First-principles data

## PtSTe (#8), +1.5% uniaxial strain along [010]
DFT-PBEsol results
electronic DOS in a window of about ±0.4 eV centered on the Fermi energy: 0.302 states/eV per atom
strain energy: 1.746 meV/atom
uniaxial stress σ (positive in tension): 1.689 GPa

## SnSi2O6 (#5), -0.8% biaxial strain in the (001) plane
DFT-PBE results
remark: doubtful
harmonic average of the effective mass of holes over crystal directions: 3.198 m_e

## Li2Mn2CoO8 (C2/m), -2% biaxial strain in the (001) plane
DFT-PBEsol results
remark: doubtful
maximum distance from O to its first-shell neighbors: 1.966 Å
strain along the (001) plane normal: 2.036 %

## cubic PbZrO3 (Pm-3m), started as Pmmm
SCAN results
relative total energy (Pm-3m phase taken as zero): 0.00 meV/atom

## BaHfInGe2 (Cmmm)
DFT-PBE results
formation energy: -0.32 eV/atom

## LuGaAl2O6 (R3), +2.4% biaxial strain in the (10-10) plane
CHGNet 0.3.0 (machine-learned potential) results
strain energy: 9.001 meV/atom
mean in-plane stress σ∥ (positive = tensile): 5.355 GPa

## NbCrN2 (#25)
WC results
atomic volume: 9.4 Å³/atom

## BaSrPt2As2 (P-3m1), -1% uniaxial strain along [11-20]
DFT-PBEsol results
unit-cell parameter a: 4.277 Å
c-axis lattice parameter: 9.265 Å
density: 8.723 g/cm3
mean nearest-neighbor separation: 2.756 Å
shortest bond length from Pt to its first coordination sphere: 2.457 Å
maximum distance from Pt to its first-shell neighbors: 2.466 Å

## ScNbGe2Te2 (#99)
PET-OMat-S (machine-learned potential) results
bulk modulus B0: 79 GPa

## Si2GeO6 (C222)
DFT (LDA) results
remark: doubtful
harmonic average of the effective mass of holes over crystal directions: 2.857 m_e

## ScCd4 (#87)
PET-MAD-S 1.6 (machine-learned potential) results
atomic volume: 21.3 Å³/atom

## K4CdAs2 (R-3m)
DFT-PBEsol results
atomic volume: 37.5 Å³/atom
measured: volume = 38.42 Å³/atom (diffraction)

## TiTaCo6 (#123), +4.5% biaxial strain in the (100) plane
DFT-PBE results
magnetic moment per atom: 0.56 μB/atom

## WMoS4 (P-6m2), +2.4% biaxial strain in the (0001) plane, other dimensions held
LDA (VWN) results
CBM effective mass: 0.61 m_e

## PtPdF8 (#5), +1% uniaxial strain along [100], other dimensions held
DFT-PBEsol results
calculated bandgap energy: 0.64 eV

## trigonal Te
PET-OMAD-S (machine-learned potential) results
wavenumber of the lowest-lying optical phonon at the Brillouin zone centre (negative if imaginary): 80.06 1/cm

## Al2PAs (#160)
revPBE results
harmonic average of the effective mass of holes over crystal directions: 0.285 m_e

## Si6O (#163), on the lattice of Ge6O
DFT-PBEsol results
electronic DOS in a window of about ±0.4 eV centered on the Fermi energy: 0.439 states/eV per atom

## SnSiO4 (C2)
DFT-PBEsol results
atomic volume: 18.1 Å³/atom

## HgZn5Se6 (#6), +1% biaxial strain in the (001) plane
DFT-r2SCAN results
CBM effective mass: 0.10 m_e

## Fe2Co3Cu3 (#99)
SevenNet-0 (machine-learned potential) results
GH: 50.18 GPa
VRH-averaged elastic modulus E: 136.4 GPa
C11: 205.9 GPa
C12: 162.4 GPa
C13: 142.8 GPa
C33: 171.1 GPa

## BaNb3O6 (#160)
DFT (LDA) results
remark: doubtful: it includes the strain energy of another functional's geometry
formation energy: -2.65 eV/atom

## As, sheet, +1% uniaxial strain in its plane, at right angles to a shortest lattice vector
DFT-HSE06 results
ionization potential (IP): 4.35 eV

## LaLuO3 (#11)
MACE-MPA-0 (machine-learned potential) results
remark: without LO-TO splitting
highest phonon wavenumber at q = 0 (without LO–TO splitting): 529 1/cm